Calculated properties

Calculations on TiGeO4 (Cmmm) with PBEsol yield a longest distance from O to its first shell of neighbours of 1.987 Å. Calculations on FeZn13 (#12) (+1.5% shear strain between [100] and [010]) with WC yield a density of states within about 0.4 eV of the Fermi level of 0.297 states/eV per atom. Calculations on GeN8Sn5 (#82) with PBE yield a shear modulus (Hill average) of 46.44 GPa, a Young's modulus (Hill average) of 118.8 GPa, an elastic constant C11 of 114.6 GPa, an elastic constant C12 of 83.44 GPa and an elastic constant C13 of 69.21 GPa. Calculations on alpha-Sn (Fd-3m) with PBE yield a density of states within about 0.2 eV of the Fermi level of 0.089 states/eV per atom, a shear modulus (Hill average) of 20.33 GPa, a Young's modulus (Hill average) of 51.24 GPa, an elastic constant C11 of 54.65 GPa, an elastic constant C12 of 26.15 GPa and an elastic constant C44 of 25.79 GPa. Experimentally, it has a C11 of 69 GPa (inelastic neutron scattering), a C12 of 29.3 GPa (semiconducting form) and a C44 of 36.2 GPa (inelastic neutron scattering). Experimentally, Sn (I41/amd) has a shear modulus of 18.4 GPa (cast) and a Young's modulus of 50 GPa (293 K, annealed). Calculations on HfO8Zr3 (#111) with SevenNet-0+D3(BJ) (machine-learned potential) yield an energy relative to the Amm2 order of -0.811 meV/atom. With GFN1-xTB (tight binding), we obtain for Ga2Al2P3As (Amm2) (-2.4% uniaxial strain along [010]) a volume of 21.8 Å³/atom. With PBEsol, we obtain for GaAl7As4Sb4 (Cm) a shortest distance from As to its first shell of neighbours of 2.459 Å and a longest distance from As to its first shell of neighbours of 2.505 Å. With PBE, we obtain for bcc Fe (#229) a net moment of 2.13 μB/atom. When it is measured, the saturation moment per atom is 2.2 μB (bcc, 0 K). With GW (G0W0@PBE), we obtain for wurtzite SiGe (P63mc) a computed smallest direct gap of 1.084 eV. With r2SCAN+D3(BJ)-ATM, we obtain for LaBiAl2O6 (P4/mmm) (remark: without LO-TO splitting) a top optical phonon of 715 cm-1. Calculations on CdHg4Sr2Tl (#166) with WC yield a density of states within about 0.2 eV of the Fermi level of 0.444 states/eV per atom. Calculations on AlN2W (#156) with PET-OMAD-S (machine-learned potential) yield a shear modulus (Hill average) of 93.45 GPa, a Young's modulus (Hill average) of 249.5 GPa, an elastic constant C11 of 357.7 GPa, an elastic constant C12 of 204.5 GPa, an elastic constant C13 of 139.7 GPa and an elastic constant C33 of 614.1 GPa. With GFN1-xTB (tight binding), we obtain for a sheet of TiWS2Se2 (remark: doubtful: the cell isn't fully relaxed) a density of states within about 0.2 eV of the Fermi level of 0.924 states/eV per atom. Calculations on Ga2NiTa (#139) (on the lattice of TaNiAl2) with rev-vdW-DF2 yield a net moment of 0.00 μB/atom. Calculations on CTi (#225) (on the lattice of HfC) with AM05 yield a density of states within about 0.2 eV of the Fermi level of 0.177 states/eV per atom, a mean Fermi velocity of 5.331 10⁵ m/s, a shear modulus (Hill average) of 100.9 GPa, a Young's modulus (Hill average) of 226.9 GPa, an elastic constant C11 of 188.0 GPa and an elastic constant C12 of 57.01 GPa. In the lab, unstrained CTi (face centered cubic, Fm-3m) shows a shear modulus of 186 GPa. In the lab, unstrained CTi (fcc, Fm-3m) shows a Young's modulus of 470 GPa. With PBEsol, we obtain for HfO2 (#137) (+2% biaxial strain in the (001) plane) a computed smallest direct gap of 4.261 eV. In experiments on unstrained HfO2 (phase not stated), the smallest direct gap is 5.9 eV.